Cs2PdTeO6 [P-3m1] / GGA-PBEsol / mean atomic volume 18.9 A^3/atom
Al5In2P5Sb2 [R3m], +3% uniaxial strain along [11-20] / HSE / mean atomic volume 24.7 A^3/atom
RuRhCo [Pmm2] / PET-OMat-S (machine-learned potential) / mean atomic volume 13.0 A^3/atom
AuIr3Y4 [P4/mmm], +1% uniaxial strain along [100] / GGA-PBEsol / mean atomic volume 20.1 A^3/atom
In8GaSi [P1] / HSE / mean atomic volume 25.0 A^3/atom
Rb2SnH5F [I4mm], +0.75% uniaxial strain along [100] / HSE / mean atomic volume 18.1 A^3/atom
TiBrI2 [Ama2], +3% uniaxial strain along [010] / rVV10 (remark: doubtful) / mean atomic volume 33.7 A^3/atom
ZnBeSi2As4 [P1] / r²SCAN / mean atomic volume 20.2 A^3/atom
IrRuY [Imma], -3.6% biaxial strain in the (001) plane / GGA-PBEsol / mean atomic volume 17.0 A^3/atom
Li3PSe4 [Pmn2_1], -2.4% biaxial strain in the (010) plane / HSE / mean atomic volume 22.6 A^3/atom
AuCuZn2 [Pmmn], -1.6% biaxial strain in the (001) plane / PET-OMat-S (machine-learned potential) / mean atomic volume 14.5 A^3/atom [lab value: unstrained AuCuZn2 (Fm-3m): volume 14.38 Å³/atom (diffraction)]
FeMn5 [Cm] / HSE / mean atomic volume 10.1 A^3/atom
CuAgPS4 [I-4] / WC / mean atomic volume 20.7 A^3/atom
cubic Hf3N4 [I-43d], +3% biaxial strain in the (110) plane / PET-MAD-S 1.6 (machine-learned potential) / mean atomic volume 11.2 A^3/atom [lab value: unstrained Hf3N4 (I-43d): volume 10.75 Å³/atom (diffraction)]
Rb4CsH5 [R-3m] / SevenNet-0 (machine-learned potential) / mean atomic volume 29.1 A^3/atom
C2H12Ga2N2 [P21/c] / HSE06+D3 / mean atomic volume 9.7 A^3/atom
Ca4RhSn3 [Pmm2] / GGA-PBEsol (remark: doubtful: it relaxed to a cell whose proportions differ from the given one's by over 8%) / mean atomic volume 27.8 A^3/atom
Pb4SnSe5 [R-3m], -2.4% uniaxial strain along [1-100] / r²SCAN / mean atomic volume 28.8 A^3/atom
Cu2ZnTiSe4 [I-42m] / r²SCAN / mean atomic volume 22.0 A^3/atom
TaMnNiRh [I-4m2], +0.75% uniaxial strain along [001] / HSE (remark: doubtful: it relaxed to a cell whose proportions differ from the given one's by over 8%) / mean atomic volume 14.2 A^3/atom
Cs2CdTiO4 [I-4] / GGA-PBEsol / mean atomic volume 19.8 A^3/atom
RhHfGe [Pnma] / r²SCAN / mean atomic volume 16.3 A^3/atom
Cd5Se4Te [R3m], -0.5% biaxial strain in the (11-20) plane / Stillinger-Weber (force field) / mean atomic volume 28.7 A^3/atom
C16H11ClO [P1] / rVV10 / mean atomic volume 9.9 A^3/atom [lab value: volume 10.22 Å³/atom (100 K, diffraction)]